Task: estimate the Hartree-Fock result for Si2CN4 in Aea2 (+0.75% shear strain between [001] and [100]).
Answer: theoretical band gap 12.9 eV

Q: What does vdW-DF3-opt1 give for AgI in P-3m1 (remark: without LO-TO splitting)?
A: The highest zone-center phonon is 122 cm⁻¹.
Experimentally, AgI (P63mc) has a highest zone-centre phonon of 112 cm⁻¹ (nanostructure, Raman scattering).